crystal & symmetry & case & measured & method & remark & result \\
\hline
Hf$_2$ZnN & #166 & -1.2% (0001) biaxial strain & - & HSE06 hybrid DFT & - & volume 15.4 Å³ per atom \\
Mo2W2Se3S5 & Cm & - & - & HSE06+D3(BJ) & - & calculated band gap 1.20 eV \\
CaYIr2 & P4/mmm & - & - & r2SCAN+rVV10 & - & volume 19.5 Å³ per atom \\
YCuHfS$_4$ & #74 & - & - & PBE0+SOC & - & calculated band gap 1.65 eV \\
CoPtNiAl$_3$ & #99 & - & - & vdW-DF3-opt2 & - & volume 12.6 Å³ per atom \\
LaRhP & #194 & - & - & SevenNet-0 (machine-learned potential) & without LO-TO splitting & top optical phonon 254 cm⁻¹ \\
CsKTeBr4I2 & I-4m2 & - & - & r2SCAN meta-GGA & - & volume 39.6 Å³ per atom \\
Mg2GeO4 & Imma & - & - & vdW-DF-cx & doubtful: it includes the strain energy of another functional's geometry & energy relative to the Fd-3m structure 26.14 meV/atom \\
Sc$_2$MoGa$_5$ & #107 & - & - & PET-OMat-S (machine-learned potential) & - & volume 17.1 Å³ per atom \\
InAl3Sb4 & I-42m & - & - & DD-RSH-CAM & - & calculated smallest direct gap 1.481 eV \\
CuSn & #11 & - & - & optB88-vdW & - & density of states within about 0.2 eV of the Fermi level 0.341 states/eV per atom; mean Fermi velocity 10.82 10⁵ m/s \\
Cs2TaNbO6 & Imm2 & - & - & AM05 & - & mean electron mass 1.01 electron masses \\
SrLa2Te2F4 & I4/mmm & - & - & HSE06 hybrid DFT & - & energy of formation -3.31 eV per atom \\
SbAsO$_4$ & #88 & - & - & DFT (PBEsol) & - & hole mass (harmonic mean over directions) 1.017 m_e \\
PbPtS$_3$Te & #156 & - & - & r2SCAN+rVV10 & without LO-TO splitting & top optical phonon 330 cm⁻¹ \\
platinum silicide & #221 & with the lattice vectors of RuSi & - & DFT-LDA & - & density of states within about 0.2 eV of the Fermi level 0.262 states/eV per atom; mean Fermi velocity 11.35 10⁵ m/s \\
Ga5P4Sb & Cm & - & - & DFT (PBEsol) & - & volume 21.6 Å³ per atom \\
Rb$_3$LuBr$_5$Cl & #1 & - & - & r2SCAN meta-GGA & - & volume 38.8 Å³ per atom \\
CaLaS$_2$ & #123 & - & - & DFT (PBEsol) & - & energy of formation -2.18 eV per atom \\
CdHg$_2$S$_3$ & #44 & - & - & r2SCAN meta-GGA & without LO-TO splitting & top optical phonon 283 cm⁻¹ \\
Ruddlesden–Popper Cs$_3$Cd$_2$Cl$_7$ & - & - & - & r2SCAN+D3(BJ) & - & volume 31.2 Å³ per atom \\
beta-bismuth tetratitanate & - & -1% (001) biaxial strain & unstrained Bi2Ti4O11 (C2/m): volume = 12.24 Å³/atom (diffraction) & HSE06 hybrid DFT & - & volume 12.0 Å³ per atom \\
MgZnS$_2$ & #156 & at p = 2 GPa & - & PET-OMat-S (machine-learned potential) & - & volume 21.0 Å³ per atom \\
TaMo$_5$ & #12 & - & - & DFT (PBEsol) & - & lowest optical phonon at the zone centre (negative if imaginary) 155.4 cm⁻¹; electron-phonon coupling constant λ 0.304; electrons' mean free path at 300 K 15.76 nm \\
ErSBr & Pmmn & - & - & HSE06+D3(BJ) & - & calculated band gap 3.61 eV \\
SrYSi$_4$ & #119 & - & - & DFT (PBEsol) & - & density of states within about 0.2 eV of the Fermi level 0.365 states/eV per atom \\
Ge3SiO8 & Pmmm & - & - & r2SCAN meta-GGA & - & bulk modulus 265 GPa \\
HfGe3O8 & P2/m & on the lattice of HfTi3O8 & - & DFT (PBEsol) & - & calculated band gap 0.96 eV \\
manganese metasilicate & #148 & biaxially strained by +1.6% in the (0001) plane, cell otherwise fixed & - & PBEsol+U & - & net moment 0.00 μB per atom \\
TiCuSiP & P4/nmm & on the lattice of ZrCuSiP & - & r2SCAN meta-GGA & - & density of states within about 0.2 eV of the Fermi level 0.245 states/eV per atom \\
HfIrAuIn & F-43m & - & - & HSE12s+SOC & - & calculated band gap 0.00 eV \\
AlB2-type hafnium diboride & #191 & +2.25% (10$\bar{1}$0) biaxial strain & - & HSE06 hybrid DFT & - & lowest optical phonon at the zone centre (negative if imaginary) 417.1 cm⁻¹ \\